formula; symmetry; system; functional; calculated electronic band gap [eV]; experimental value
C34H30N4S2; P-1; at 2 GPa; rVV10; 0.00; -
Rb2O; Pnma; on the lattice of K2O; PBEsol; 2.77; -
HfZrTaSe6; P3m1; +1% biaxial strain in the (0001) plane; HSE06+D3(BJ); 0.00; -
IrCo2CuAl4; R-3m; -; PBEsol+DMFT; 0.00; -
Ti2ZnGa3; Cmmm; -; LDA; 0.00; -
Sn3Mg2Se2Te3; Immm; +1.5% biaxial strain in the (001) plane; HSE06; 0.75; -
Ca3As2; P6_3/mmc; -; evGW@r²SCAN; 2.69; -
SrAuZn2Ga; I4mm; -; PBEsol+D3(BJ); 0.00; -
Ni6In2SnSb; P-6m2; -; PBEsol+DMFT; 0.00; -
YCoGa5; P4/mmm; +0.75% biaxial strain in the (001) plane; PBEsol; 0.00; unstrained YCoGa5 (P4/mmm): band gap 0 eV (a metal, no gap)
Cs2PdTeO6; P-3m1; -; B3LYP; 3.93; -
GaSiO3; P-31m; +2.25% shear strain between [1-100] and [0001]; QSGW; 7.32; -
Co3PtNi2; P2/m; +0.75% uniaxial strain along [010]; PBEsol+DMFT; 0.00; -
MnNi2In3; P4/mmm; at 3 GPa; HSE06; 0.00; -
CdTiO3; I4/mcm; -; HSE06; 3.23; CdTiO3 (phase not stated): band gap 2.8 eV
Mg2CuScS4; Fmm2; -; HSE06; 3.24; -